Calculated properties

| Crystal | Space group | Case | Functional | Volume [Å³/atom] | measured |
|---|---|---|---|---|---|
| AlB2-type B₂Y | - | - | DFT (PBE) | 12.1 | volume = 11.98 Å³/atom (diffraction) |
| chalcopyrite N₂NaP | #122 | (001)-plane biaxial strain: +3% | PET-OMAD-S (machine-learned potential) | 11.1 | unstrained N2NaP (I-42d): volume = 10.78 Å³/atom (diffraction) |
| CuY | Pm-3m | - | PET-OMAD-S (machine-learned potential) | 20.1 | - |
| CaCd | R-3m | - | DFT-LDA | 25.3 | - |
| D022 Al₃Ti | - | - | r2SCAN meta-GGA | 15.6 | - |
| AgCu₃I₄ | #215 | - | MS2 | 28.7 | - |
| Sc2InN3 | I4/mmm | +1.2% uniaxial strain along [001] | DFT (PBEsol) | 11.7 | - |
| InNaSe₂ | #166 | at 1 gigapascals | DFT (PBEsol) | 23.3 | InNaSe2 (R-3m) at ambient pressure: volume = 23.79 Å³/atom (diffraction) |